Calculated properties

[DFT (PBEsol)] Cu4MnSe4 (I-42m), at 4 GPa: magnetic moment per atom = 0.33 μB per atom
[r²SCAN-L] MnIrCoGe (F-43m): magnetic moment per atom = 1.25 μB per atom
[DFT-LDA] ScRhFeCd (I-4m2): magnetic moment per atom = 0.45 μB per atom
[DFT (r2SCAN)] Fe2Pd5Pt (I4/mmm): magnetic moment per atom = 1.13 μB per atom
[LDA (VWN)] Co3Ge (Pm-3m): magnetic moment per atom = 0.74 μB per atom
[DFT (PBEsol)] Mg2Er (Fd-3m): magnetic moment per atom = 0.80 μB per atom
[TASK] RuCo2Ag (P3m1): magnetic moment per atom = 0.93 μB per atom
[LDA+SOC] MgTi2Pd3 (P4/mmm), on the lattice of MgSc2Pd3: magnetic moment per atom = 0.01 μB per atom
[HISS] La2FeAlO6 (I4/m) (remark: not the ground state): magnetic moment per atom = 0.50 μB per atom
[DFT (r2SCAN)] LiLu2RuO6 (P21/c), -2.4% uniaxial strain along [010]: magnetic moment per atom = 0.30 μB per atom
[DFT (PBEsol)] WFe5 (P-62m), on the lattice of WNi5: magnetic moment per atom = 0.19 μB per atom
[r²SCAN+rVV10] FePtCu2 (P4mm), on the lattice of FeNiCu2: magnetic moment per atom = 0.76 μB per atom
[AM05] CdHgMn2Te4 (P3m1) (remark: not the ground state): magnetic moment per atom = 1.25 μB per atom
[hybrid DFT (HSE06)] Y4MnFeZn2C2 (I4/mmm): magnetic moment per atom = 0.58 μB per atom
[WC] IrRu (Pm-3m): magnetic moment per atom = 0.37 μB per atom
[DFT (PBEsol)] Fe3CuNi2Ge2 (Fmmm): magnetic moment per atom = 0.72 μB per atom
[r²SCAN+D4] AgCuF6 (P312), +2.4% shear strain between [11-20] and [1-100]: magnetic moment per atom = 0.00 μB per atom
[DFT (r2SCAN)] MoCoAl5 (P4/mmm): magnetic moment per atom = 0.16 μB per atom
[MS2] Fe5Pb (P-3m1): magnetic moment per atom = 2.11 μB per atom
[hybrid DFT (HSE06)] ThCr2Si2-type GdIr2Si2, +1% biaxial strain in the (001) plane: magnetic moment per atom = 0.00 μB per atom
[HISS] Heusler MnCo2Ge, at 5 GPa: magnetic moment per atom = 1.88 μB per atom; vs measured: MnCo2Ge (Fm-3m) at ambient pressure: saturation moment per atom 1.267 μB (5 K, SQUID magnetometry)
[r²SCAN+rVV10] Pb2VO4 (I4/mmm): magnetic moment per atom = 0.14 μB per atom
[PBEsol+SOC] CoNi7 (Fm-3m): magnetic moment per atom = 0.74 μB per atom
[hybrid DFT (HSE06)] Sr2IrBiO6 (P-1), on the lattice of Ba2IrBiO6: magnetic moment per atom = 0.20 μB per atom
[DFT (PBEsol)] Ba2CrNbS6 (Fm-3m) (remark: not the ground state): magnetic moment per atom = 0.28 μB per atom
[HSEsol] Pt8NiPd (P4/m), -1.6% biaxial strain in the (001) plane: magnetic moment per atom = 0.51 μB per atom
[HSE12s] L12 MnNi3 (Pm-3m), -1% uniaxial strain along [110]: magnetic moment per atom = 1.80 μB per atom; vs measured: unstrained MnNi3 (Cu3Au type (L1_2), Pm-3m): saturation moment per atom 1.02 μB
[DFT (r2SCAN)] MgCo5 (P-62m), on the lattice of MgRh5 (remark: doubtful: a control may not isolate what it is meant to, or may not be quite as described): magnetic moment per atom = 1.54 μB per atom
[DFT-LDA] CsCl-type CoFe: magnetic moment per atom = 2.16 μB per atom; vs measured: saturation moment per atom 2.35 μB (CsCl type (B2), atomically ordered)
[WC] WCo2 (Immm): magnetic moment per atom = 0.26 μB per atom
[r²SCAN+rVV10] spinel MgV2O4 (Fd-3m), +1.6% uniaxial strain along [001] (remark: not the ground state): magnetic moment per atom = 0.57 μB per atom
[optB86b-vdW] Ba3RhO6 (C2/m) (remark: not the ground state): magnetic moment per atom = 0.30 μB per atom